[r2SCAN+rVV10, from the optical spectrum] TlKCl (space group Cmcm, No. 63): Drude plasma frequency = 4.40 eV
[DD-r2SCANH with spin-orbit coupling] cadmium orthotellurate (space group R3, No. 146): energy by which the lowest direct gap exceeds the band gap with the DD-r2SCANH functional = 0.05 eV
[DFT (r2SCAN)] Nb2SrS4 (space group Imm2, No. 44): heat of formation = -1.63 eV per atom
[r2SCAN+rVV10] RhSc2H2 (space group I4/mmm, No. 139): heat of formation = -0.84 eV per atom
[DFT (r2SCAN)] scandium(III) selenide (space group R3m, No. 160): average volume per atom = 24.2 Å³ per atom
[DFT (r2SCAN)] Rb2V3O6F5 (space group Amm2): average volume per atom = 14.5 Å³ per atom
[r2SCAN, from the Fermi surface] W2Mn2Al11 (space group P-1): average plasma frequency ωp = 1.76 eV
[DFT (r2SCAN)] AlRhLi2 (space group F-43m, No. 216): computed bandgap energy = 0.00 eV
[DD-r2SCANH with spin-orbit coupling] MgTl2Br4 (space group I4/mmm, No. 139): energy by which the lowest direct gap exceeds the band gap with the DD-r2SCANH functional = 0.33 eV
[DFT (r2SCAN)] YIrGe (space group Pnma): average volume per atom = 18.7 Å³ per atom
[DFT (PBEsol)] PtTaSi (space group Pnma, No. 62): mean linear thermal expansion coefficient at room temperature (full QHA, PBEsol) = 8.7 10⁻⁶/K, fraction of the positive thermal expansion canceled by negative-Grüneisen modes at room temperature (PBEsol) = 0.0 %, PBEsol-calculated average linear TEC mismatch with a 8 × 10⁻⁶ K⁻¹ target in the range 300–1000 K = 0.8 10⁻⁶/K
[r2SCAN+rVV10] LiCaSb (space group Pnma): mh* along the heaviest direction = 0.68 mₑ, splitting between the top two valence bands at the VBM = 0.20 eV, minimum interband spacing to the next-higher band over near-edge electron states = 0.00 eV, closest approach in energy of the top valence band to the next lower band around the VBM = 0.12 eV, heavier-carrier mean m* = 0.48 mₑ
[r2SCAN+rVV10] HfAlInS5 (space group P-3m1, No. 164): density = 4.48 g cm⁻³, E_coh = 4.84 eV per atom
[r2SCAN+rVV10] layered cesium antimony iodide: average volume per atom = 45.1 Å³ per atom; vs measured: volume = 46.04 Å³/atom (diffraction)
[hybrid DFT (HSE06)] Li4MgSeS2 (space group R-3m): computed minimum vertical gap between the valence and conduction bands = 4.23 eV, density = 2.46 g cm⁻³, energy above the convex hull of competing phases = 36 meV per atom
[DFT (PBEsol)] Ba5Al5Pb (space group P-6m2): Allen–Dynes logarithmic average frequency = 10.6 meV, clean-limit London penetration depth = 99 nm, clean-limit coherence length = 2804 nm, product λ⟨ω²⟩ of EPC constant and mean square phonon frequency = 96 meV²
[r2SCAN, for the best-conducting or the mean polarisation] Pd2MgLu (space group R-3m, No. 166): ħω_p of the lowest plasmon (most conductive polarisation or polarisation average) = 13.07 eV
[r2SCAN, of the electrons alone, at long wavelengths] barium samarium tantalate (space group R-3, No. 148): index of refraction (n) = 2.076, birefringence magnitude = 0.018
[DFT (r2SCAN)] Na3SbSe3 (space group P2_13, No. 198): heavier-carrier mean m* = 5.60 mₑ, mean effective mass ratio max(me*, mh*)/min(me*, mh*) = 3.66
[r2SCAN, of the electrons alone, at long wavelengths] LiNaI2 (space group Pna2_1, No. 33): birefringence magnitude = 0.013, index of refraction (n) = 1.670
[hybrid DFT (HSE06)] CsGeI2Br (space group Pm): computed minimum vertical gap between the valence and conduction bands = 1.04 eV, computed band gap with SOC = 0.94 eV
[DFT (r2SCAN)] BiSbS3 (space group R3m, No. 160): average volume per atom = 26.4 Å³ per atom
[hybrid DFT (HSE06)] MgBAsO4 (space group Pnma, No. 62) (remark: without LO-TO splitting): maximum zone-center phonon frequency (no LO-TO splitting) = 1445 cm^-1
[hybrid DFT (HSE06)] lithium hexafluorosilicate (space group P312, No. 149): computed bandgap energy = 10.92 eV
[r2SCAN+rVV10] RbPtBr3 (space group C2/m): density = 5.24 g cm⁻³, energy above the convex hull of competing phases = 121 meV per atom, E_coh = 3.23 eV per atom
[DFT (r2SCAN)] EuRu4P12 (space group Im-3): magnetization M = 0.40 Bohr magnetons per atom; vs measured: saturation moment per atom = 0.35 μB (filled skutterudite, single crystal, 2 K, near saturation at 0.3 T)
[Boltzmann equation in r2SCAN+rVV10] Ti2WMoS10 (space group Pmn21), temperature: 300: isotropic average of the lattice thermal conductivity tensor at room temperature (Boltzmann transport, r2SCAN meta-GGA) = 9.57 W/m·K, average relative linewidth ⟨Γ/ω⟩ at room temperature from the r2SCAN phonon Boltzmann equation = 3.7 %, relative coherence contribution to the lattice thermal conductivity at room temperature (BTE, r2SCAN) = 2 %
[hybrid DFT (HSE06)] ThZrCN4 (space group P4mm, No. 99): computed bandgap energy = 3.33 eV
[r2SCAN+rVV10] germanium selenide (space group R-3m, No. 166): computed bandgap energy = 0.11 eV; vs measured: GeSe (Pnma): band gap = 1.2 eV (optical)
[derived from harmonic phonons (r2SCAN+U, with PBEsol+U's Born charges)] eskolaite (chromia): harmonic volumetric phonon heat capacity ρc_v at 298 K calculated with r²SCAN+U = 2.99 MJ/(m³·K)
[hybrid DFT (HSE06)] HgCdAsBr (space group Pmma): computed bandgap energy = 1.97 eV
[r2SCAN+rVV10] CuAgLi2Te2 (space group Pmc2_1, No. 26): average volume per atom = 20.4 Å³ per atom